According to SevenNet-l3i5 (machine-learned potential), Ga2CS (I-42d) (on the lattice of Al2CS) has an elastic constant C44 of 67.23 GPa, a Poisson's ratio (Hill average) of 0.327, a longitudinal speed of sound in a polycrystal of 5.885 km/s, a transverse speed of sound in a polycrystal of 2.982 km/s and an elastic Debye temperature of 398.5 K.
According to PET-OMat-S (machine-learned potential), Mo4CrMn3 (P4/mmm) has an elastic constant C44 of 75.63 GPa, a Poisson's ratio (Hill average) of 0.342, a longitudinal speed of sound in a polycrystal of 5.706 km/s, a transverse speed of sound in a polycrystal of 2.799 km/s and an elastic Debye temperature of 393.5 K.
According to MACE-MPA-0 (machine-learned potential), BaZrPd2Sb2 (P-3m1) has an elastic constant C44 of 31.00 GPa, a Poisson's ratio (Hill average) of 0.301, a longitudinal speed of sound in a polycrystal of 3.501 km/s, a transverse speed of sound in a polycrystal of 1.867 km/s and an elastic Debye temperature of 211.9 K.
At the MACE-MPA-0 (machine-learned potential) level, Pd8Al (I4/mmm) shows an elastic constant C44 of 78.51 GPa, a Poisson's ratio (Hill average) of 0.363, a longitudinal speed of sound in a polycrystal of 4.471 km/s, a transverse speed of sound in a polycrystal of 2.071 km/s and an elastic Debye temperature of 280.3 K.
According to WC, Sr6CTeCl6 (P4/mmm) has an elastic constant C44 of 10.62 GPa, a Poisson's ratio (Hill average) of 0.272, a longitudinal speed of sound in a polycrystal of 4.203 km/s, a transverse speed of sound in a polycrystal of 2.354 km/s and an elastic Debye temperature of 249.7 K.
At the MACE-MPA-0 (machine-learned potential) level, Sr4ZnCdSn4O2S12 (P-4) (on the lattice of Sr4ZnCdGe4O2S12) shows an elastic constant C44 of 20.13 GPa, a Poisson's ratio (Hill average) of 0.309, a longitudinal speed of sound in a polycrystal of 4.507 km/s, a transverse speed of sound in a polycrystal of 2.370 km/s and an elastic Debye temperature of 271.8 K.
At the SevenNet-0 (machine-learned potential) level, ordered CdSe0.25Te0.75 (P3m1) shows an elastic constant C44 of 8.89 GPa, a Poisson's ratio (Hill average) of 0.375, a longitudinal speed of sound in a polycrystal of 2.995 km/s, a transverse speed of sound in a polycrystal of 1.340 km/s and an elastic Debye temperature of 137.9 K.
According to PET-OMat-S (machine-learned potential), Au2CuGe4 (R-3m) has an elastic constant C44 of 12.59 GPa, a Poisson's ratio (Hill average) of 0.413, a longitudinal speed of sound in a polycrystal of 3.471 km/s, a transverse speed of sound in a polycrystal of 1.333 km/s and an elastic Debye temperature of 167.9 K.
According to SevenNet-l3i5 (machine-learned potential), Al6P2AsSb3 (P3m1) has an elastic constant C44 of 22.79 GPa, a Poisson's ratio (Hill average) of 0.306, a Vickers hardness (empirical estimate) of 3.869 GPa, a longitudinal speed of sound in a polycrystal of 5.059 km/s, a transverse speed of sound in a polycrystal of 2.676 km/s and an elastic Debye temperature of 301.9 K.
At the MACE-MPA-0 (machine-learned potential) level, MgSmPd4In2 (R-3m) shows an elastic constant C44 of 17.73 GPa, a Poisson's ratio (Hill average) of 0.392, a longitudinal speed of sound in a polycrystal of 3.620 km/s, a transverse speed of sound in a polycrystal of 1.525 km/s and an elastic Debye temperature of 193.2 K.
According to PET-OMat-S (machine-learned potential), HfTiN (P4/nmm) has an elastic constant C44 of 119.2 GPa, a Poisson's ratio (Hill average) of 0.239, a longitudinal speed of sound in a polycrystal of 5.725 km/s, a transverse speed of sound in a polycrystal of 3.352 km/s and an elastic Debye temperature of 461.7 K.
As measured, unstrained NbC (Fm-3m) has a Poisson's ratio of 0.22 (experiment of Brown et al. 1966) and a Debye temperature of 761 K (calorimetric, per gram-atom of alloy, low-temperature heat capacity). As measured, unstrained NbC (rock salt, Fm-3m) has a C44 of 150 GPa (single crystal). At the r2SCAN meta-GGA level, niobium monocarbide (Fm-3m) (on the lattice of HfC) shows an elastic constant C44 of 157.6 GPa, a Poisson's ratio (Hill average) of 0.196, a longitudinal speed of sound in a polycrystal of 7.846 km/s, a transverse speed of sound in a polycrystal of 4.825 km/s and an elastic Debye temperature of 684.2 K.
According to MACE-MPA-0 (machine-learned potential), Cu4NiCd (P4/mmm) (remark: doubtful: it relaxed to a cell whose proportions differ from the given one's by over 8%) has an elastic constant C44 of 71.79 GPa and a Poisson's ratio (Hill average) of 0.385.
At the SevenNet-0 (machine-learned potential) level, La5CSe4 (I4) shows an elastic constant C44 of 17.84 GPa, a Poisson's ratio (Hill average) of 0.309, a longitudinal speed of sound in a polycrystal of 4.036 km/s, a transverse speed of sound in a polycrystal of 2.120 km/s and an elastic Debye temperature of 235.4 K.
According to PET-OMat-S (machine-learned potential), UCoP2 (I4/mmm) has an elastic constant C44 of 104.6 GPa, a Poisson's ratio (Hill average) of 0.264, a longitudinal speed of sound in a polycrystal of 4.766 km/s, a transverse speed of sound in a polycrystal of 2.701 km/s and an elastic Debye temperature of 358.7 K.
According to MACE-MPA-0 (machine-learned potential), BaCu2S4 (I41/a) has an elastic constant C44 of 11.05 GPa, a Poisson's ratio (Hill average) of 0.419, a longitudinal speed of sound in a polycrystal of 3.966 km/s, a transverse speed of sound in a polycrystal of 1.479 km/s and an elastic Debye temperature of 174.6 K.